| crystal | symmetry | system | theory | result | measured |
|---|---|---|---|---|---|
| Bi2Te3 | Imm2 | - | DFT-PBEsol | bulk modulus B 27 GPa | Bi2Te3 (R-3m): bulk modulus = 37.4 GPa (at room temperature) |
| barium lanthanum oxide Ba2La2O5 | P21/c | (001) in-plane biaxial strain of -0.75% | MGGAC | calculated smallest direct gap 4.543 eV | - |
| HgZn4S2Te3 | Cm | (001) in-plane biaxial strain of -1.5% | DFT-HSE06 | calculated smallest direct gap 1.476 eV; E_strain 3.460 meV per atom; mean biaxial stress (tension positive) -1.304 GPa | - |
| Ag5In2 | P-1 | - | DFT-r2SCAN | enthalpy of formation 0.0 eV per atom | - |
| V3CrC4 | P4/mmm | - | DFT-HSE06 | atomic volume 9 Å3/atom | - |
| intermetallic PtFe6Ni7 | P4/mmm | - | PET-OMat-S (machine-learned potential) | frequency of the lowest Γ-point optical mode (negative values denote imaginary frequencies) 42.86 cm^-1 | - |
| R-niobium pentoxide | - | uniaxially strained by -1.2% along [001] | DFT-PBEsol | atomic volume 14 Å3/atom | unstrained Nb2O5 (C2/m): volume = 14.64 Å³/atom (diffraction) |
| Bi2Ge3S3Te3 | R3m | - | r2SCAN+rVV10 | enthalpy of formation -0.2 eV per atom | - |
| Ge5C3 | P-43m | - | DFT (LDA) | enthalpy of formation 0.6 eV per atom | - |
| Ni2In | Cmcm | - | DFT-PBEsol | atomic volume 13 Å3/atom | Ni2In (P63/mmc): volume = 12.97 Å³/atom (diffraction) |
| intermetallic TaNbW2Co8 | P3m1 | - | DFT-PBEsol | DOS within ~0.4 eV of EF 1.474 states/eV per atom; Hill-averaged shear modulus GH 131.6 GPa; Young's modulus (Voigt–Reuss–Hill average) 343.5 GPa; C11 507.6 GPa; C12 197.0 GPa; C13 180.2 GPa | - |
| calcium lead telluride CaPbTe2 | P4/mmm | cell parameters taken from CaSnTe2 | GLLB-SC | effective mass of electrons 0.15 m₀ | - |